DFT results

[PBEsol] Ta3As2P in Imm2, (010) surface, 10.2 Å film: work function = 4.76 eV
[revPBE] HfZrMo4 in F-43m: density of states within about 0.4 eV of the Fermi level = 0.591 states/eV per atom
[PW91] HfTiVN3 in P-3m1: density of states within about 0.4 eV of the Fermi level = 0.544 states/eV per atom
[WC] NaZnSb in P4/nmm, #129, (100) facet, 6.6 Å thick layer: electron affinity = 3.21 eV
[PBE+D3] LaAgO2 in R-3m, #166, (11-20) facet, 3.8 Å thick layer: calculated smallest direct gap = 2.960 eV
[LAK] defect chalcopyrite CdGa2S4: calculated band gap = 3.24 eV; vs observed: band gap = 3.58 eV (reflection spectra)
[PBEsol+D3(BJ)] ordered InAl0.5Ga0.5O3 in R3, #146: formation energy = -2.07 eV/atom
[PBE] NbRuCoAl in P4mm, #99, (110) facet, 4.3 Å thick layer: work function = 4.66 eV
[PBE] Ag2CuAl2, slab model of the (001) surface, thickness ≈ 9 Å, indexed as {110} in the underlying tetragonal cell, Pt substituted for the outermost Ag: work function = 4.59 eV
[PBE] NiPtGeSi in Pmn2_1, #31: bulk modulus = 143 GPa
[PBE] Ni4InSb in P-6m2, #187: density of states within about 0.2 eV of the Fermi level = 0.675 states/eV per atom, shear modulus (Hill average) = 31.71 GPa, Young's modulus (Hill average) = 88.61 GPa, elastic constant C11 = 212.2 GPa, elastic constant C12 = 166.2 GPa, elastic constant C13 = 68.70 GPa
[PBE] AgInTe2 in R3m, #160: density of states within about 0.2 eV of the Fermi level = 0.193 states/eV per atom, mean Fermi velocity = 3.090 10⁵ m/s
[PBE] Zr3WRu2Si3 in Amm2, #38: density of states within about 0.2 eV of the Fermi level = 0.392 states/eV per atom
[r2SCAN+D3(BJ)] NbMo3S8 in Pmm2, P substituting for S (site 3 of 4), 3.12% P (remark: doubtful): density of states within about 0.4 eV of the Fermi level = 0.275 states/eV per atom
[LDA] ordered Hf0.5Zr0.5O2 in P2_1, #4: mean electron effective mass = 1.28 m_e
[PBE0@PBE] zinc-blende ZnS in F-43m, (110) surface, 15.1 Å film: electron affinity = 2.98 eV; vs observed: electron affinity = 3.8 eV ((110) face, photoemission ionisation energy minus band gap)